Calculated properties

At the DFT (r2SCAN) level, W2Ni3Si Laves phase shows a volume of 12.0 Å³ per atom.

At the DFT (r2SCAN) level, O5 Ru1 Sr1 in P4/mcc, No. 124 shows a volume of 12.1 Å³ per atom.

At the DFT (r2SCAN) level, Au2IrO3 (gold iridium oxide) in C2/m, No. 12 shows a volume of 13.8 Å³ per atom.

At the r2SCAN+rVV10 level, C1 N2 O1 S2 in C2/c, No. 15 shows a volume of 15.5 Å³ per atom.

According to DFT (r2SCAN), WReN2 in P63/mmc has a volume of 10.4 Å³ per atom.

At the DFT (r2SCAN) level, RuB3 (ruthenium boride) in Pmmn, No. 59 shows a volume of 8.4 Å³ per atom.

According to r2SCAN+U, La2TiO5 (lanthanum titanium oxide) in P2_1/m, No. 11 has a volume of 15.7 Å³ per atom. Experiment gives La2TiO5 (Pnma) a volume of 15.47 Å³/atom (diffraction).

At the DFT (r2SCAN) level, Li3FeN2 in Ia-3 shows a volume of 9.0 Å³ per atom.